DFT results

## Co2Sn3Pb in Fmm2
HSE06 results
computed band gap: 0.00 eV

## NiRu₂ in P-3m1
HSE06 results
computed band gap: 0.00 eV

## LiInS2 in R-3m
MACE-MPA-0 (machine-learned potential) results
bulk modulus: 54 GPa

## AgLiIn2Se4 in I-4
r2SCAN results
volume: 27.2 Å³/atom

## epsilon-SnCu₃ in Pmmn, biaxially strained by -0.8% in the (001) plane
PBEsol results
volume: 13.8 Å³/atom
observed: unstrained SnCu3 (Pmmn): volume = 14.05 Å³/atom (diffraction)

## Cu₂NiAl in Pmm2
LDA results
density of states within about 0.2 eV of the Fermi level: 0.371 states/eV per atom
mean Fermi velocity: 6.236 10⁵ m/s

## Ga₃InZn₂O₈ in R-3m
r2SCAN results
volume: 10.9 Å³/atom

## PVO₄ in I4₁/amd
LDA results
density of states within about 0.4 eV of the Fermi level: 0.419 states/eV per atom
spin polarisation near the Fermi level: 100 %
largest spin moment on one atom: 1.822 μB
observed: PVO4 (Cmcm): ordered moment = 0.8 μB (for V, at 2 K, by neutron diffraction, on a powder)